With PET-OMAD-S (machine-learned potential), we obtain for Zn3PdPt2Zr3 (P-62m) a volume of 17 Å³ per atom.
With SOGGA, we obtain for ZnBaGe (Cmcm) a volume of 26 Å³ per atom. Experimentally, ZnBaGe (P63/mmc) has a volume of 27.68 Å³/atom (diffraction).
With DFT-PBEsol, we obtain for InPt4Cd3 (I4/mmm) a volume of 17 Å³ per atom.
With DFT (LDA), we obtain for Au2As (Fm-3m) a volume of 19 Å³ per atom.
Calculations on Zn4SeS2Te (I-4) with PET-MAD-S 1.6 (machine-learned potential) yield a volume of 22 Å³ per atom.
With MACE-MPA-0 (machine-learned potential), we obtain for SrZnSbH (P3m1) a volume of 21 Å³ per atom.
With PET-OMat-S (machine-learned potential), we obtain for ordered Sn0.5Ge0.5 (R-3m) (biaxial ε_∥ = -2%, (0001) plane) a volume of 30 Å³ per atom.
Calculations on VMnInBr6 (P312) with DFT (r2SCAN) yield a volume of 29 Å³ per atom.
Calculations on Ga2S5 (I4/m) with PET-MAD-S 1.6+D3(BJ) (machine-learned potential) yield a volume of 20 Å³ per atom.
Calculations on Nb2Ti2SeS (Imma) with HSE06+D3(BJ) yield a volume of 16 Å³ per atom.
Calculations on LuNaO2 (P63/mmc) with DFT (r2SCAN) yield a volume of 13 Å³ per atom.
Calculations on HgTe (F-43m) (at 6 GPa) with DFT-PBEsol yield a volume of 31 Å³ per atom. In the lab, HgTe (F-43m) at ambient pressure shows a volume of 33.85 Å³/atom (diffraction).
With hybrid DFT (HSE06), we obtain for Zn2HgCd3Se6 (Cm) a volume of 27 Å³ per atom.
With PET-MAD-S 1.6 (machine-learned potential), we obtain for In5LiCa (P4/mmm) a volume of 24 Å³ per atom.
With DFT-PBEsol, we obtain for La8Se3O (Cm) a volume of 31 Å³ per atom.
With r2SCAN+D4, we obtain for Zn3Be2Se4Te (R3m) a volume of 21 Å³ per atom.
Calculations on Al3Ni2V (P4/mmm) with hybrid DFT (HSE06) yield a volume of 12 Å³ per atom.
With EAM (force field), we obtain for 2H-gold (-0.5% axial strain in the [11-20] direction) a volume of 17 Å³ per atom. Measurements on unstrained Au (P63/mmc) find a volume of 17.77 Å³/atom (diffraction).
With DFT (LDA), we obtain for ZnHg5Se2Te4 (P3m1) a volume of 31 Å³ per atom.
With DFT-PBEsol, we obtain for Ir3Nb2 (Immm) a volume of 15 Å³ per atom.
With LAK, we obtain for NbRh2Pt (P4/mmm) a volume of 15 Å³ per atom.
With r2SCAN+SOC, we obtain for AuZn (P-3m1) ((3+3) SL) a volume of 16 Å³ per atom. Measurements on AuZn (Pm-3m) find a volume of 16.23 Å³/atom (diffraction).
Calculations on In5P3As2 (Imm2) with DFT (LDA) yield a volume of 26 Å³ per atom.
Calculations on Al2La2Se (C2/m) with PET-MAD-S 1.6 (machine-learned potential) yield a volume of 27 Å³ per atom.
With DFT (r2SCAN), we obtain for Al4YSr (F-43m) (biaxial ε_∥ = -1%, (110) plane) a volume of 21 Å³ per atom.
With DFT-PBEsol, we obtain for GaZnAuSe3 (Cm) a volume of 24 Å³ per atom.
With SCAN, we obtain for RuIr (R-3m) a volume of 13 Å³ per atom.
With hybrid DFT (HSE06), we obtain for Al4Ga2CuLa (P4/mmm) a volume of 19 Å³ per atom.
With hybrid DFT (HSE06), we obtain for MoNb7Ti4 (I4/mmm) a volume of 17 Å³ per atom.
With DFT (r2SCAN), we obtain for SrCuAgTe2 (I-4m2) a volume of 26 Å³ per atom.
With CHGNet 0.3.0 (machine-learned potential), we obtain for Sr6AsN (C2/m) (-1% axial strain in the [100] direction) a volume of 41 Å³ per atom.
With SevenNet-l3i5 (machine-learned potential), we obtain for Na4H2O2BrCl (Pm) a volume of 17 Å³ per atom.